How well do first-principles methods describe Ag2W2O7 (P-1)?

Volume: expt.: 13.88 Å³/atom (diffraction) | calculated: r2SCAN+rVV10 13.3 Å³/atom; r2SCAN 13.66 Å³/atom; HSE06 14.89 Å³/atom